Calculated properties

- HfZr3O8 in #25: GGA-PBE computed band gap 4.16 eV
- AlB2N3 in #36, under 4 GPa pressure: r2SCAN meta-GGA computed band gap 4.96 eV
- ZrSiO4 in #166: PBE0@PBE computed band gap 6.26 eV; vs experiment: ZrSiO4 (body-centred tetragonal, I41/amd): band gap 6.5 eV (approximate experimental value)
- Hg2AsBr in #156: PBE+D3(BJ) computed band gap 0.00 eV
- Ca2ScTaO6 in #87: GGA-PBE computed band gap 3.66 eV
- Mg2TiGeO6 in #146, [0001] axis strained uniaxially by -1.6%: DFT-LDA computed band gap 3.21 eV
- L12 PdCu3 in #221, initialized in Pm-3m symmetry: DFT-LDA computed band gap 0.00 eV; vs experiment: PdCu3 (Fm-3m): band gap 0 eV (a metal, no gap)
- SnSSe in #164: r²SCAN+rVV10 computed band gap 1.18 eV; vs experiment: SnSSe (alloy, P-3m1): band gap 1.59 eV (nanostructure, diffuse reflectance)